Computed values

crystal; space group; system; theory; remark; theoretical energy band gap [eV]; observed
Mo2Nb2SSe7; P3m1; uniaxially strained by +0.8% along [1-100]; DFT (LDA); -; 0.00; -
NiFeO2; Fd-3m; -; PW91; not the ground state; 0.00; -
B2 RuTa; -; -; rev-vdW-DF2; -; 0.00; -
cubic BAs; F-43m; -; GFN1-xTB (tight binding); -; 1.25; band gap 1.82 eV (cubic (zinc blende), single crystal, 300 K, UV-visible absorption)